Computed values

Ba<sub>2</sub>O<sub>7</sub>Si<sub>2</sub>Zn in #15 by r2SCAN+rVV10 -> calculated largest E<sub>g</sub> near the Fermi energy 4.756 eV, calculated energy gap between occupied and unoccupied states 4.756 eV
ilmenite-type CaO<sub>3</sub>Sn, point defect Se<sub>Sn</sub>, site fraction 1/6 by evGW0@r2SCAN -> calculated largest E<sub>g</sub> near the Fermi energy 4.135 eV, calculated energy gap between occupied and unoccupied states 4.135 eV [measured: undoped CaO3Sn (R-3): band gap 4.4 eV (powder, optical absorption)]
Ba3UAgS6 in R-3c by DSH (remark: doubtful: the k-points may have missed a band edge, or a crossing of bands) -> calculated largest E<sub>g</sub> near the Fermi energy 3.490 eV, calculated energy gap between occupied and unoccupied states 3.490 eV
NaInTiF<sub>6</sub> (sodium indium titanium fluoride) in #149, neutral point defect F<sub>i</sub>, 27-atom supercell by HSE -> calculated largest E<sub>g</sub> near the Fermi energy 3.169 eV, calculated energy gap between occupied and unoccupied states 1.914 eV, total spin moment per cell 1 μB, maximum site-projected spin moment 0.519 μB